Crystal & Space group & Case & Method & Remark & Result & expt. \\
\hline
HfZrO4 & P-421m & neutral Hf-on-Zr antisite, 24-atom cell, from the pure elements & DFT-LDA & doubtful: it includes the strain energy of another functional's geometry & defect formation energy -0.31 eV & - \\
tin(IV) fluoride (SnF$_4$) & I4/mmm, No. 139 & O replacing F (OF) (1-fold site), 25% O-doped, under +0.8% (001) epitaxial strain & r2SCAN+D3(BJ) & doubtful: differences from other cells or methods may come from unequal k-meshes, smearings or other settings & largest atomic spin magnetic moment 0.577 Bohr magnetons & - \\
Ga2AlN3 & P3m1 & (11-20) surface, 6.4 Å film & DFT (PBE) & - & mean NN distance 1.872 Å; extent of the slab's atomic coordinates along the surface normal 4.919 Å; shortest interatomic distance 1.806 Å & - \\
Mg$_6$S$_4$TeSe & P3, No. 143 & - & HSE06@PBE & - & calculated E$_g$ 3.62 eV & - \\
α-tin monoxide & - & two-dimensional (2D) nanosheet, 1L & DFT-LDA & - & electron affinity χ 2.78 eV & SnO (P4/nmm): electron affinity = 3.8 eV (printed film about 4 nm thick, UPS) \\
zirconium titanate (ZrTiO$_4$) & C2/m, No. 12 & - & DFT (PBEsol) & - & enthalpy of formation -3.30 eV per atom & ZrTiO4 (alloy, Pbcn): formation enthalpy = -2024 kJ/mol (298 K, oxide-melt solution calorimetry) \\
3C-aluminum nitride & - & (110) facet, t$_{film}$ = 15.5 Å & CHGNet 0.3.0 (machine-learned potential) & - & γ$_{surf}$ 1.64 J/m^2 & - \\
IrAuAg$_2$ & Pmm2, No. 25 & neutral Ir-on-Au antisite (IrAu), simulation box of 32 atoms & DFT (PBE) & - & D(E) averaged from about 0.4 eV below to about 0.4 eV above E$_F$ 0.690 states/eV per atom & - \\
LaPd2Sb2 & P4/nmm & (100) surface, 7.0 Å film & AM05 & doubtful & D(E) averaged from about 0.2 eV below to about 0.2 eV above E$_F$ 0.533 states/eV per atom & - \\
TiAsCl & P3m1 & - & r2SCAN+rVV10 & - & hole eff. mass (directional harmonic avg.) 2.551 m0; isotropic shear modulus μ (Hill approximation) 21.03 GPa; Young's modulus (Voigt–Reuss–Hill average) 51.86 GPa; c$_{11}$ 106.2 GPa; c$_{12}$ 25.07 GPa & - \\
layered Li$_2$MnO$_3$ & C2/m, No. 12 & F replacing O (FO) (site 2 of 2), 1-in-18 replacement & DFT (PBEsol) & - & total magnetic moment per cell 1 Bohr magnetons; largest atomic spin magnetic moment 2.880 Bohr magnetons & - \\
Nb$_4$C$_3$N & Pm$\bar{3}$m, No. 221 & - & WC & doubtful: it includes the strain energy of another functional's geometry & ΔH$_{mix}$ relative to NbC (Fm$\bar{3}$m) and NbN (Fm$\bar{3}$m) -16.40 meV atom⁻¹ & - \\
WMoS$_2$Te$_2$ & Cm, No. 8 & - & HSE06@PBE & - & calculated E$_g$ 1.31 eV & - \\
MnPtSb & F-43m & (110) surface, 4.3 Å film & DFT (PBE) & - & D(E) averaged from about 0.2 eV below to about 0.2 eV above E$_F$ 0.699 states/eV per atom; spin polarization around the Fermi energy 44.16 %; largest atomic spin magnetic moment 4.432 Bohr magnetons & - \\
AlZn$_3$ & P6$_3$/mmc, No. 194 & - & DFT-LDA & doubtful: it includes the strain energy of another functional's geometry & mixing energy relative to Al and Zn in the P63/mmc structure 49.34 meV atom⁻¹ & - \\
CoNi$_2$Si$_6$ & P$\bar{3}$m1, No. 164 & (10$\bar{1}$0) facet, t$_{film}$ = 13.2 Å & DFT (PBE) & - & work function Φ 4.76 eV & - \\